Simulation summary

Within GGA-PBE, B20 MnSi is found to have a second-order elastic constant C44 of 144.2 GPa and a highest spin moment of any atom of 0.989 μ_B. Experiment gives it a C44 of 126.4 GPa (cubic B20, single crystal, 34 K, resonant ultrasound spectroscopy) and an ordered moment of 0.4 μB (cubic B20, for Mn, 0 K).
Within r²SCAN, PbSiCSe in R3m (at 2 GPa) is found to have a volume of 22.7 Å^3/atom.
Within MACE-MPA-0 (machine-learned potential), HfTa₂NbN₄ in P2/m is found to have a bulk modulus B of 320 GPa.
Within GLLB-SC, pyrargyrite Ag₃SbS₃ in R3c (-2.4% biaxial strain in the (0001) plane) is found to have a calculated bandgap of 1.06 eV. Experimentally, unstrained Ag3SbS3 (pyrargyrite, R3c) has an optical gap of 1.93 eV (single crystal, 300 K, synthetic crystal, absorption edge).
AlNb in P4/mmm (on the lattice of AlMn) was studied in r²SCAN (remark: doubtful), where its average Fermi velocity equals 7.244 10⁵ m/s.
Within GGA-PBE, KYBiTaO₆ in P4mm is found to have a mass density of 5.856 g/cc, a nearest-neighbor distance averaged over all atoms of 2.166 Å, a unit cell dimension a of 4.018 Å, a lattice constant c of 10.78 Å and an average distance from the Y site to its 12 nearest neighbors of 2.697 Å.
Within optB88-vdW, Mn₃CoPdNi in P4mm is found to have a total magnetic moment per atom of 2.24 μB/atom.
Within GGA-PBE, NaCl-type SnSe is found to have a volume of 27.7 Å^3/atom. Experiment gives it a volume of 27.27 Å³/atom (diffraction).